Cu2Sb-type manganese aluminum germanide (space group P4/nmm), at 20 GPa; HSEsol; calculated band gap: 0.0 eV [experimental value: MnAlGe (P4/nmm) at ambient pressure: band gap = 0 eV (metallic, no gap)]